First-principles data

We ran revPBE+D3(BJ) on B3As2Sb (#44) and found that its Hill-averaged shear modulus G_H is 118.0 GPa, its Young's modulus E in the Hill approximation is 270.2 GPa, its Poisson's ratio ν_H in the Hill approximation is 0.144, its theoretical Vickers hardness (H_v, empirical model) is 17.82 GPa and its isotropic aggregate V_P is 7.031 km s⁻¹.
We ran LDA on GeSSe (P3m1) and found that its Hill-averaged shear modulus G_H is 21.53 GPa, its Young's modulus E in the Hill approximation is 55.40 GPa, its C11 is 130.7 GPa, its C12 is 51.19 GPa, its C13 is 23.24 GPa and its C33 is 33.37 GPa.
We ran MACE-MPA-0 (machine-learned potential) on Al2GeSiO7 (#8) and found that its Hill-averaged shear modulus G_H is 79.03 GPa, its Young's modulus E in the Hill approximation is 203.7 GPa, its Poisson's ratio ν_H in the Hill approximation is 0.289, its isotropic aggregate V_P is 8.444 km s⁻¹, its polycrystalline transverse sound velocity is 4.600 km s⁻¹ and its Debye characteristic temperature from elastic data is 691.6 K.
When YCl3 (yttrium trichloride) (#221) is calculated with PBE, the Hill-averaged shear modulus G_H is 16.75 GPa, the Young's modulus E in the Hill approximation is 43.60 GPa, the C11 is 96.24 GPa, the C12 is 6.79 GPa and the C44 is 7.43 GPa.
When GaLuO3 (#146) is calculated with PET-MAD-S 1.6 (machine-learned potential), the Hill-averaged shear modulus G_H is 65.27 GPa, the Young's modulus E in the Hill approximation is 171.5 GPa, the C11 is 315.3 GPa, the C12 is 126.2 GPa, the C13 is 78.79 GPa and the C33 is 219.1 GPa.
We ran PET-OMat-S (machine-learned potential) on Sc5RuN6 (#164) and found that its Hill-averaged shear modulus G_H is 112.0 GPa, its Young's modulus E in the Hill approximation is 285.0 GPa, its C11 is 333.4 GPa, its C12 is 144.5 GPa, its C13 is 146.2 GPa and its C33 is 334.9 GPa.
When cubic perovskite BiGaO3 is calculated with PBE, the Hill-averaged shear modulus G_H is 89.45 GPa, the Young's modulus E in the Hill approximation is 228.8 GPa, the C11 is 283.1 GPa, the C12 is 117.2 GPa and the C44 is 94.05 GPa.
We ran PET-OMAD-S (machine-learned potential) on Al3As2Sb (I-4m2) and found that its Hill-averaged shear modulus G_H is 32.38 GPa, its Young's modulus E in the Hill approximation is 82.42 GPa, its C11 is 109.1 GPa, its C12 is 26.34 GPa, its C13 is 46.33 GPa and its C33 is 87.72 GPa.
When MgAg2GeTe4 (#82) is calculated with PET-MAD-S 1.6 (machine-learned potential), the Hill-averaged shear modulus G_H is 13.30 GPa, the Young's modulus E in the Hill approximation is 36.11 GPa, the C11 is 53.77 GPa, the C12 is 37.77 GPa, the C13 is 36.54 GPa and the C33 is 50.15 GPa.
We ran MACE-MPA-0 (machine-learned potential) on CuCl (copper monochloride) (#216) (lattice fixed to that of CuBr) and found that its Hill-averaged shear modulus G_H is 11.12 GPa, its Young's modulus E in the Hill approximation is 28.49 GPa, its C11 is 34.14 GPa, its C12 is 15.55 GPa, its C44 is 12.53 GPa and its Poisson's ratio ν_H in the Hill approximation is 0.282. In experiments on unstrained CuCl (F-43m), the Young's modulus is 24.8 GPa, the C12 is 36.3 GPa (single crystal, 300 K) and the C44 is 13.6 GPa (single crystal, 300 K). In experiments on unstrained CuCl (sphalerite, F-43m), the C11 is 45.4 GPa. In experiments on unstrained CuCl (zincblende, F-43m), the shear modulus is 8.78 GPa (Hill average from single-crystal stiffnesses, ultrasonic pulse) and the Poisson's ratio is 0.396 (Hill average from single-crystal stiffnesses, ultrasonic pulse).
We ran SevenNet-0 (machine-learned potential) on CaMgAsBr (#25) and found that its Hill-averaged shear modulus G_H is 10.26 GPa, its Young's modulus E in the Hill approximation is 27.70 GPa, its Poisson's ratio ν_H in the Hill approximation is 0.350, its isotropic aggregate V_P is 4.005 km s⁻¹, its polycrystalline transverse sound velocity is 1.925 km s⁻¹ and its Debye characteristic temperature from elastic data is 201.2 K.
We ran LDA on ZrSi3O8 (#65) and found that its Hill-averaged shear modulus G_H is 159.9 GPa, its Young's modulus E in the Hill approximation is 402.6 GPa, its Poisson's ratio ν_H in the Hill approximation is 0.259, its isotropic aggregate V_P is 10.16 km s⁻¹ and its polycrystalline transverse sound velocity is 5.795 km s⁻¹.
When CsInMoWO8 (#156) is calculated with PBE, the Hill-averaged shear modulus G_H is 13.55 GPa, the Young's modulus E in the Hill approximation is 33.73 GPa, the C11 is 68.00 GPa, the C12 is 31.49 GPa and the C13 is 9.65 GPa.
When Janus SnSSe is calculated with optB88-vdW, the Hill-averaged shear modulus G_H is 19.07 GPa, the Young's modulus E in the Hill approximation is 48.22 GPa, the C11 is 102.5 GPa, the C12 is 29.04 GPa and the C13 is 17.69 GPa.
We ran MACE-MPA-0 (machine-learned potential) on L12 Pd3Pt and found that its Hill-averaged shear modulus G_H is 55.96 GPa, its Young's modulus E in the Hill approximation is 151.7 GPa, its C11 is 214.6 GPa, its C12 is 155.0 GPa, its C44 is 85.17 GPa and its Poisson's ratio ν_H in the Hill approximation is 0.355.
We ran MACE-MPA-0 (machine-learned potential) on AuIn3 (#123) (remark: doubtful: it relaxed to a cell whose proportions differ from the given one's by over 8%) and found that its Hill-averaged shear modulus G_H is 4.70 GPa, its Young's modulus E in the Hill approximation is 13.57 GPa, its C11 is 46.54 GPa, its C12 is 33.92 GPa, its C13 is 37.12 GPa and its C33 is 50.54 GPa.